Task: estimate the DFT-HSE06 result for BeCu$_2$GeS$_4$ (I-4, tetragonal).
Answer: computed direct gap E$_g$,dir 2.530 eV and 50th-percentile optical transition energy 7.049 eV

Task: estimate the DFT-HSE06 result for TiPtGeSi (Pmn2$_1$, orthorhombic).
Answer: N(E) within ~0.2 eV of E$_F$ 0.319 states/eV per atom

Task: estimate the DFT-r2SCAN result for La2Sn2O7 (Fd-3m).
Answer: atomic volume 14.0 Å³/atom

Q: What does MGGAC give for Zn$_2$SeTe (Cm, monoclinic)?
A: The direction-averaged hole mass m$_h$ (harmonic mean) is 0.361 mₑ.

Task: estimate the r2SCAN+D3(BJ) result for C8H26Al2N4 (P-1) (remark: doubtful: the cell isn't fully relaxed).
Answer: direction-averaged hole mass m$_h$ (harmonic mean) 2.898 mₑ

Task: estimate the AK13 result for scheelite SrWO$_4$ (+3% uniaxial strain along [110]).
Answer: electron effective mass m* 4.18 mₑ

Task: estimate the r2SCANh result for hafnium zirconium titanium oxide (Hf$_2$ZrTiO$_8$) (P-42m, tetragonal) (+1% biaxial strain in the (001) plane, other dimensions held).
Answer: computed band-gap energy 4.77 eV

Task: estimate the r2SCAN+D3(BJ) result for C$_{14}$H$_8$Hg$_2$I$_4$S$_6$ (P-1, triclinic) (+0.75% biaxial strain in the (001) plane).
Answer: electron effective mass m* 2.31 mₑ

Task: estimate the DFT-r2SCAN result for PdNi4Cu4In3 (P3m1) (at 9 GPa).
Answer: N(E) within ~0.4 eV of E$_F$ 0.478 states/eV per atom

Q: What does MEAM (force field) give for MnNi5 (P-62m)?
A: The K$_0$ is 184 GPa.

Task: estimate the DFT-PBEsol result for LaYCu2O4 (P-3m1).
Answer: K$_0$ 117 GPa

Task: estimate the PET-MAD-S 1.6 (machine-learned potential) result for the Au-Zn compound AuZn$_5$ (F-43m, cubic).
Answer: E$_{form}$ -0.05 eV atom⁻¹

Task: estimate the DFT-r2SCAN result for SrBa$_4$Se$_4$S (Immm, orthorhombic).
Answer: direction-averaged hole mass m$_h$ (harmonic mean) 0.541 mₑ

Task: estimate the DFT (LDA) result for rhombohedral Pb3SnHgTe5 (#160).
Answer: atomic volume 30.8 Å³/atom

Q: What does DFT-HSE06 give for molybdenum ruthenium germanide (MoRuGe) (P-6m2, hexagonal)?
A: The N(E) within ~0.2 eV of E$_F$ is 0.235 states/eV per atom and the mean magnitude of the group velocity on the Fermi surface is 7.196 10⁵ m/s.

Task: estimate the DFT-PBEsol result for Sr2IrPt (R3m) (on the lattice of Sr2IrNi).
Answer: N(E) within ~0.2 eV of E$_F$ 0.983 states/eV per atom and mean magnitude of the group velocity on the Fermi surface 3.250 10⁵ m/s

Task: estimate the PET-MAD-S 1.6+D3(BJ) (machine-learned potential) result for C2H8BrN (C2/m).
Answer: atomic volume 10.0 Å³/atom

Task: estimate the r2SCAN+D3(BJ) result for 1T-ZrTe$_2$ (+2% uniaxial strain along [11-20]).
Answer: mean transverse normal strain -0.444 %

Task: estimate the DFT-PBEsol result for CdHg$_5$SSe$_5$ (P3m1, trigonal).
Answer: atomic volume 28.3 Å³/atom

Task: estimate the PET-MAD-S 1.6 (machine-learned potential) result for CaSiBr$_6$ (R-3, rhombohedral).
Answer: c$_{44}$ 20.15 GPa, ν$_{VRH}$ 0.252, longitudinal wave velocity of the polycrystalline aggregate 3.354 km s⁻¹, isotropic aggregate V$_S$ 1.932 km s⁻¹ and θ$_D$ from the mean sound velocity 208.6 K

Task: estimate the DFT-r2SCAN result for nickel molybdenum silicide (NiMo$_2$Si$_2$) (C2/m, monoclinic) (+1% uniaxial strain along [001]).
Answer: atomic volume 13.3 Å³/atom

Q: What does SevenNet-0 (machine-learned potential) give for MgGeO$_3$ (R3, rhombohedral) (R3 order with 88% unlike pairs)?
A: The K$_0$ is 169 GPa.
Experimentally, MgGeO3 (ilmenite, R-3) has a bulk modulus of 195 GPa.

Task: estimate the SevenNet-l3i5 (machine-learned potential) result for LiBiOSe (P4/nmm, tetragonal) (remark: without LO-TO splitting).
Answer: ω$_{max}$(Γ) 483 cm⁻¹

Task: estimate the DFT-r2SCAN result for a two-dimensional structure of GeSc$_2$Se$_4$.
Answer: computed band-gap energy 0.27 eV